Computed values

We ran r2SCAN meta-GGA on MoAsP in Pmn2_1 and found that its density is 6.323 g/cc, its mean nearest-neighbour distance is 2.337 Å, its mean bond length at the As site for 4-fold coordination is 2.463 Å and its mean bond length at the P site for 4-fold coordination is 2.384 Å.
When IrPS in P213 is calculated with r2SCAN meta-GGA, the density is 9.315 g/cc, the mean nearest-neighbour distance is 2.232 Å, the unit-cell parameter a is 5.667 Å and the average distance from the P site to its 4 nearest neighbors is 2.302 Å. Measurements on IrPS (pyrite type) find a density of 9.4 g/cm³ (298 K, X-ray density).
When lanthanum oxide in R-3c is calculated with HSE06 hybrid DFT, the theoretical Eg is 5.16 eV. When La2O3 (P-3m1) is measured, the band gap is 5.5 eV (optical edge).
When barium aluminum tantalate in Pmmm (at the lattice parameters of Pb2AlTaO6) is calculated with DFT (PBEsol), the mean nearest-neighbour distance is 2.099 Å and the average distance from the Ba site to its 12 nearest neighbors is 2.784 Å.